First-principles data

CuPtAl3 (space group P2/c), 2 + 2 superlattice by MACE-MPA-0 (machine-learned potential) => volume per atom 16 Å^3/atom
wurtzite CdSe by Stillinger-Weber (force field) => compression modulus 54 GPa; vs measured: bulk modulus 53 GPa (wurtzite)
ZnCdC2N4 (space group R-3m), 2 + 2 superlattice by PBEsol => optical absorption threshold at 10 per micron 3.890 eV, reflectivity R(λ = 589 nm) 16.92 %, refractive index at a wavelength of 589 nm 2.397, optical constant k at λ = 589 nm 0.000, refractive index at a wavelength of 193 nm 2.048, optical constant k at λ = 193 nm 1.282
V2Ru4ZnSi (space group P4/nmm), 2 + 2 superlattice by TM => theoretical band-gap energy 0.0 eV
orthorhombic Ag4Si2TeSSe4 (space group Pmc21, #26), superlattice with 2/2 periodicity by B3PW91 => optical absorption threshold at 10 per micron 3.082 eV, reflectivity R(λ = 589 nm) 23.45 %, refractive index at a wavelength of 589 nm 2.878, optical constant k at λ = 589 nm 0.008, refractive index at a wavelength of 193 nm 2.222, optical constant k at λ = 193 nm 1.597
tetragonal Pd4NiCu3 (space group P4/mmm, #123) by LDA => volume per atom 12 Å^3/atom
NbWIr6 (space group P-3m1), 2 + 2 superlattice by WC => N(E) within ~0.4 eV of EF 0.488 states/eV per atom
monoclinic Li3AgH4Se4 (space group P2, #3) by optB88-vdW => conduction-band effective mass 0.36 m₀
Pt10InPb (space group Pmmm) by MACE-MPA-0 (machine-learned potential) => formation energy from the elements -0.1 eV/atom
tetragonal perovskite BaTiO3 by PBEsol => theoretical band-gap energy 1.8 eV; vs measured: band gap 3.2 eV (undoped)
WNi2 (space group Cmcm) by r2SCAN => volume per atom 12 Å^3/atom
AgAu (space group Pmma), 3 + 3 superlattice by EAM (force field) => compression modulus 120 GPa
tetragonal Nb2MoRu4Ag (space group P4/mmm, #123) by r2SCAN => formation energy from the elements 0.0 eV/atom
MgAlGaSe4 (space group P222), 1 + 1 superlattice by WC => conduction-band effective mass 0.18 m₀
monoclinic MnPtS4 (space group C2/m, #12) by r²SCAN+rVV10 => crystal density 5.568 g/cm3, average nearest-neighbor distance 2.359 Å, unit-cell edge length a 12.42 Å, unit-cell parameter b 3.463 Å, c 5.958 Å, conventional unit cell angle β 118.3 degrees
cubic PdGa (space group Pm-3m, #221) by rev-vdW-DF2 => formation energy from the elements -0.6 eV/atom; vs measured: PdGa (P213): formation enthalpy -143.2 kJ/mol (powder, direct synthesis calorimetry)
trigonal YCu3As2 (space group P-3m1, #164) by HSE06 (remark: doubtful: it includes the strain energy of another functional's geometry) => formation energy from the elements -0.6 eV/atom
orthorhombic Li2TaNbFe2Sn2 (space group Pmn21, #31), superlattice with 2/2 periodicity by r2SCAN => average distance between Ta and its 8 nearest neighbours 2.646 Å
NiPtAl4 (space group P4/mmm), 1 + 1 superlattice by HSE06 => theoretical band-gap energy 0.0 eV
tetragonal VCuIn (space group P4/nmm, #129) by r2SCAN => formation energy from the elements 0.0 eV/atom
tetragonal Bi2TaVO8 (space group I-4m2, #119), superlattice with 1/1 periodicity by r2SCAN => volume per atom 15 Å^3/atom
triclinic Li2AgAuP4 (space group P1, #1), superlattice with 1/1 periodicity by MACE-MPA-0 (machine-learned potential) => volume per atom 18 Å^3/atom
orthorhombic Fe2CuCo2NiCdGa (space group Pmm2, #25), superlattice with 1/1 periodicity by PBEsol+DMFT => highest long-lived on-site d-electron moment in the paramagnetic (PM) phase 2.447 μ_B, largest instantaneous d-electron local moment 2.652 μ_B
tetragonal TiGeO4 (space group P-421m, #113), superlattice with 2/2 periodicity by HSE06+BSE => lowest direct exciton binding energy 0.417 eV, reflectivity R(λ = 589 nm) 16.56 %, refractive index at a wavelength of 589 nm 2.372